B1WC gives the strontium magnesium bismuth oxide SrMg₂Bi₂O₈ (R3̄, rhombohedral) a calculated band-gap energy of 2.19 eV. DFT-HSE06 predicts that the lithium cadmium gallium telluride LiCd₂GaTe₄ (I4̄, tetragonal) has a calculated band-gap energy of 1.85 eV. HSE12s predicts that TiCoPtCu intermetallic (Pmmm, orthorhombic) (at 6 GPa) has a calculated band-gap energy of 0.00 eV. AM05 gives alpha-molybdenum diboride (P6/mmm, hexagonal) a mean density of states in a window of roughly ±0.2 eV centred on E_F of 0.492 states/eV per atom and a mean Fermi velocity ⟨v_F⟩ of 6.469 10⁵ m/s. DFT-HSE06 gives the barium strontium hafnium oxide BaSr₃Hf₄O₁₂ (Amm2, orthorhombic) (remark: doubtful: the pseudopotential, basis or grid may have caused an error) a calculated min. direct gap of 5.079 eV. DFT-PBEsol predicts that the indium gallium nitride InGaN₂ (P3m1, trigonal) has a C33 of 308.4 GPa, a C44 of 57.74 GPa, a ν (Hill average) of 0.302, an empirically predicted hardness H_V of 10.61 GPa, a polycrystalline longitudinal sound velocity of 6.136 km s⁻¹ and a v_t (polycrystal) of 3.267 km s⁻¹. DFT-PBEsol predicts that PZT 50/50 (P4/mmm, tetragonal) has a volume per atom of 13.2 Å³ per atom. r2SCAN-L predicts that TiAgF6 (Fm-3m) has a volume per atom of 16.8 Å³ per atom. In experiments on TiAgF6 (P-1), the volume is 14.10 Å³/atom (diffraction). DFT-PBEsol predicts that RbKMgSnTe4 (P4222) has a volume per atom of 32.9 Å³ per atom. r2SCAN+D3(BJ) gives C₄Br₄S₃ (P1̄, triclinic) (remark: doubtful) a directional harmonic mean hole mass ⟨1/m_h*⟩⁻¹ of 2.865 m0. DFT (LDA) predicts that Pb4CdS3Se2 (R3m) has an electron band mass of 0.14 m0. DFT-HSE06 predicts that PtS (P42/m) has an a of 6.426 Å, a unit cell dimension c of 6.593 Å, a density ρ of 11.09 g/cm³, an average nearest-neighbor distance of 2.317 Å, a d_min(S–first shell) of 2.306 Å and a maximum first-shell S–neighbour separation r_max of 2.344 Å. Measurements on PtS (cooperite, P42/mmc) find a density of 10.254 g/cm³ (298 K, X-ray diffraction).